Ca3Cu2Zn2P4 (P-3m1); HSE06; calculated largest energy gap near the Fermi level 0.685 eV; calculated energy gap between occupied and unoccupied states 0.685 eV
HfTiGe2O8 (Cm), neutral Ti-on-Ge antisite (site 2 of 2), 36-atom cell; DD-PBE0; calculated largest energy gap near the Fermi level 5.112 eV; calculated energy gap between occupied and unoccupied states 5.112 eV
Ga2Se3 (No. 12), neutral Se vacancy (VSe) (site 1 of 3), 30-atom supercell; r²SCAN+D4; calculated largest energy gap near the Fermi level 1.113 eV; calculated energy gap between occupied and unoccupied states 1.113 eV [expt.: undoped Ga2Se3 (β, Cc): band gap = 1.96 eV (300 K, indirect, electroabsorption)]
CGe3Si4 (No. 121), B atom occupying a C lattice site (BC), 1 of 8 replaced; HSE06; calculated largest energy gap near the Fermi level 0.732 eV; calculated energy gap between occupied and unoccupied states 0.000 eV
Cd5Se3Te4Zn2 (No. 1), neutral interstitial F (F_i), 28-atom supercell; optB88-vdW; calculated largest energy gap near the Fermi level 0.751 eV; calculated energy gap between occupied and unoccupied states 0.000 eV
chalcostibite CuS2Sb, vanadium atom occupying a Sb lattice site, 1 of 8 replaced; TPSSh (remark: doubtful); calculated largest energy gap near the Fermi level 0.868 eV [expt.: undoped CuS2Sb (Pnma): band gap = 1.5 eV (approximate)]
F2I2O6Sn (No. 4), neutral I vacancy (VI) (site 2 of 2), 44-atom supercell; vdW-DF-cx; calculated largest energy gap near the Fermi level 1.600 eV; calculated energy gap between occupied and unoccupied states 1.011 eV [expt.: undoped F2I2O6Sn (P21): band gap = 4.08 eV]
As5Ga4In2P (No. 8); r²SCAN0; calculated largest energy gap near the Fermi level 1.815 eV; calculated energy gap between occupied and unoccupied states 1.815 eV
Th3P4-type Hf3N4; HSE06; calculated largest energy gap near the Fermi level 1.926 eV; calculated energy gap between occupied and unoccupied states 1.926 eV [expt.: band gap = 1.8 eV (cubic (c-Hf3N4))]
Mg2Cd4S3Se3 (P3m1), neutral Se vacancy (next to 3 Cd and 1 Mg), 48-atom cell; PBEsol; calculated largest energy gap near the Fermi level 1.060 eV; calculated energy gap between occupied and unoccupied states 1.060 eV
AgInGa4Te8 (C2), As substituting for Te (site 1 of 4), 6.25% As; mBEEF; calculated largest energy gap near the Fermi level 0.635 eV; calculated energy gap between occupied and unoccupied states 0.000 eV
ordered In0.25Al0.75P0.5As0.5 (No. 156), neutral As vacancy (VAs) (next to 3 Al and 1 In), 72-atom supercell; HSE06; calculated largest energy gap near the Fermi level 0.805 eV; largest local spin magnetic moment μ_spin 0.204 Bohr magnetons
CaCl3Rb (No. 161); r2SCAN; calculated largest energy gap near the Fermi level 5.992 eV; calculated energy gap between occupied and unoccupied states 5.992 eV
Br6MnRb4 (No. 167); HSE06; calculated largest energy gap near the Fermi level 4.419 eV; calculated energy gap between occupied and unoccupied states 4.419 eV; largest local spin magnetic moment μ_spin 4.693 Bohr magnetons
chalcopyrite BCuS2, Zn atom occupying a Cu lattice site (ZnCu), with 25% zinc; HSE06; calculated largest energy gap near the Fermi level 2.458 eV; calculated energy gap between occupied and unoccupied states 0.000 eV [expt.: undoped BCuS2 (I-42d): band gap = 3.61 eV (powder, UV-Vis diffuse reflectance)]
Cl2Cs2I2Sn (No. 139), neutral antisite Sn on the I sublattice (SnI), 35-atom supercell; HSE06; calculated largest energy gap near the Fermi level 1.375 eV; calculated energy gap between occupied and unoccupied states 1.375 eV; M_tot per cell 3 Bohr magnetons; largest local spin magnetic moment μ_spin 0.911 Bohr magnetons [expt.: undoped Cl2Cs2I2Sn (I4/mmm): optical gap = 2.62 eV (powder, diffuse reflectance)]
MgPb6S7 (No. 2), Te atom occupying a S lattice site (TeS) (site 4 of 4), 1 of 14 replaced; LMBJ; calculated largest energy gap near the Fermi level 1.438 eV; calculated energy gap between occupied and unoccupied states 1.438 eV
Cd4Hg2SeTe5 (No. 156), neutral antisite Cd on the Hg sublattice (CdHg) (next to 1 Se and 3 Te), 36-atom supercell; r2SCAN; calculated largest energy gap near the Fermi level 0.384 eV; calculated energy gap between occupied and unoccupied states 0.384 eV
Ga2GeMgN4 (No. 121), S atom occupying a N lattice site (SN), 1 of 20 replaced; r²SCAN+rVV10; calculated largest energy gap near the Fermi level 2.401 eV; calculated energy gap between occupied and unoccupied states 0.000 eV
AgOSeY (No. 166), Br atom occupying a Se lattice site (BrSe), 1 of 8 replaced; HSE06; calculated largest energy gap near the Fermi level 0.752 eV; calculated energy gap between occupied and unoccupied states 0.000 eV
ilmenite-type ZnSiO3 (R-3), Pt substituting for Zn, 7.14% Pt; PBEsol (remark: doubtful); calculated largest energy gap near the Fermi level 1.047 eV
Ra2YOsO6 (Fm-3m), Cs substituting for Ra, 1 in 8; r2SCAN (remark: not the ground state); calculated largest energy gap near the Fermi level 0.472 eV; calculated energy gap between occupied and unoccupied states 0.000 eV
Al3As5In3P (No. 1); HSE06; calculated largest energy gap near the Fermi level 1.544 eV; calculated energy gap between occupied and unoccupied states 1.544 eV
Ca2O4Ti (No. 70), neutral Ca vacancy (VCa), 28-atom supercell; PBEsol; calculated largest energy gap near the Fermi level 3.917 eV; calculated energy gap between occupied and unoccupied states 0.000 eV
wolframite InNbO4, Re atom occupying a Nb lattice site (ReNb), 1 of 4 replaced; r²SCAN+D3(BJ)-ATM; calculated largest energy gap near the Fermi level 2.167 eV; calculated energy gap between occupied and unoccupied states 0.634 eV
Ga3Ge2O14Pb3Sb (No. 150), neutral antisite Sb on the Ga sublattice (SbGa), 46-atom supercell; HSE06; calculated largest energy gap near the Fermi level 3.756 eV; calculated energy gap between occupied and unoccupied states 3.756 eV
beta-FeSi2, W atom occupying a Fe lattice site (WFe) (site 1 of 2), with 12.5% tungsten; r²SCAN+rVV10+SOC; calculated largest energy gap near the Fermi level 0.348 eV; calculated energy gap between occupied and unoccupied states 0.348 eV [expt.: undoped FeSi2 (Cmce): band gap = 0.88 eV (thermal gap extrapolated to 0 K, intrinsic resistivity)]
ClGdH2O2 (No. 11), neutral Cl vacancy (VCl), 24-atom supercell; HSE06; calculated largest energy gap near the Fermi level 4.684 eV; calculated energy gap between occupied and unoccupied states 0.570 eV; M_tot per cell 27 Bohr magnetons; largest local spin magnetic moment μ_spin 6.843 Bohr magnetons
HfZrGe2O8 (Pm), neutral O vacancy (site 6 of 8), 24-atom cell; HSE06; calculated largest energy gap near the Fermi level 3.043 eV; calculated energy gap between occupied and unoccupied states 3.043 eV
BrHIK (No. 6), neutral native K interstitial (K_i), 48-atom supercell; DSH; calculated largest energy gap near the Fermi level 5.196 eV; largest local spin magnetic moment μ_spin 0.020 Bohr magnetons
CrLiO4Rb (No. 159), F atom occupying an O lattice site (FO) (5-fold site), 1 of 24 replaced; RS-DDH (remark: doubtful: the run may have ended in a false, metastable or unconverged electronic or spin state); calculated largest energy gap near the Fermi level 3.298 eV; calculated energy gap between occupied and unoccupied states 0.000 eV
In3Al3As4Sb2 (P2); HSE06; calculated largest energy gap near the Fermi level 1.182 eV; calculated energy gap between occupied and unoccupied states 1.182 eV